First-principles data

[DFT-r2SCAN] Ta3LuO9 [P21/m], under biaxial strain of -2.25% in the (100) plane, other dimensions fixed (remark: doubtful): electron effective mass m* = 1.67 m_0
[DFT-PBE] Cu3S2Se [P3m1]: atomic volume = 18.7 Å³ per atom
[DFT-PBEsol] VLiH4 [I41md] (remark: not the ground state): net magnetic moment μ = 0.33 μB/atom
[optB88-vdW] NiPt2Co [Pmmm]: atomic volume = 13.5 Å³ per atom
[DFT-PBE] niobium(IV) oxide [C2/m], -4.5% strain along the [001] axis, no transverse cell relaxation (remark: doubtful: the average over energy may be far from the value at the Fermi level itself, and can even change the other way): electronic DOS in a window of about ±0.4 eV centered on the Fermi energy = 0.313 states/eV per atom
[HSE06@PBE] tantalum dioxide fluoride [P4/mmm]: theoretical energy band gap = 3.37 eV [lab value: TaO2F (perovskite-type with empty A site, Pm-3m): band gap 4.1 eV (powder, diffuse reflectance)]
[PBE+D3(BJ)] Mo2S3Se [P3m1]: lattice parameter along the a axis = 3.179 angstrom, cell length c = 12.23 angstrom, density ρ = 5.694 g/cm3, average nearest-neighbor distance = 2.421 angstrom
[r²SCAN+D3(BJ)] Ge2O3H2 [R-3]: atomic volume = 12.9 Å³ per atom